Formula	Symmetry	Case	Theory	Remark	Result	lab value
CaLaRhCo	Amm2, no. 38	-	DFT-PBEsol	without LO-TO splitting	highest optical phonon frequency at Γ 287 1/cm	-
BaCu2GeS4	P3121	at 3 GPa	DFT-r2SCAN	-	volume 20.7 Å³ per atom	BaCu2GeS4 (P31) at ambient pressure: volume 21.65 Å³/atom (diffraction)
ScZn$_2$SbO$_6$	R3, no. 146	+3.6% uniaxial strain along [0001]	DFT-r2SCAN	-	a-axis length 5.184 Å; lattice parameter c 14.54 Å; D$_{calc}$ 5.790 g cm⁻³; avg. NN distance r$_{NN}$ 1.997 Å; minimum distance from Sc to its nearest neighbors 2.071 Å; d$_{max}$ from Sc to its first coordination shell 2.183 Å	-
In$_3$GaP$_3$As	Cm, no. 8	-1.2% biaxial strain in the (001) plane	DFT-PBEsol	-	energy relative to the unstrained structure 2.527 meV per atom; average in-plane normal stress (+ tensile, − compressive) -1.384 GPa	-
BaSrO$_4$	Cmmm, no. 65	-	PBEsol+D3	-	lowest Γ-point phonon frequency excluding acoustic modes (imaginary reported as negative) -122.4 1/cm	-
Tl$_2$In$_3$Br$_3$I$_2$	C2/m, no. 12	-	DFT-PBEsol	-	B$_0$ 16 GPa	-
In$_2$AlNAs$_2$	I-4m2, no. 119	-0.5% biaxial strain in the (001) plane	DFT-r2SCAN	-	volume 21.7 Å³ per atom	-
Lu$_2$RuNi$_3$	R-3m, no. 166	-3.6% biaxial strain in the (10-10) plane, other dimensions held	DFT-r2SCAN	-	lowest Γ-point phonon frequency excluding acoustic modes (imaginary reported as negative) 115.0 1/cm	-
Au$_4$GeBi$_2$S	I-42m, no. 121	on the lattice of In4GeBi2S	SevenNet-l3i5 (machine-learned potential)	without LO-TO splitting	highest optical phonon frequency at Γ 262 1/cm	-
Al$_4$GaInP$_6$	No. 156	(0001)-plane biaxial strain: -3%	SevenNet-l3i5+D3(BJ) (machine-learned potential)	-	energy relative to the unstrained structure 21.35 meV per atom; average in-plane normal stress (+ tensile, − compressive) -5.649 GPa	-
CdHg2ZnTe3S	Pm	-	DFT-PBEsol	-	VRH shear modulus G 15.33 GPa; modulus of elasticity (Hill average) 41.37 GPa; highest Γ-point phonon frequency of the simulation cell 258.1 1/cm; mixing enthalpy with respect to Amm2 CdHg$_2$ZnTe$_4$ and Amm2 CdHg$_2$ZnS$_4$ 30.05 meV per atom; ν$_H$ 0.349; polycrystalline longitudinal sound velocity 3.114 km s⁻¹	-
Al$_3$BN$_2$P$_2$	P-4m2, no. 115	-	PET-OMAD-S+D3(BJ) (machine-learned potential)	-	volume 12.5 Å³ per atom	-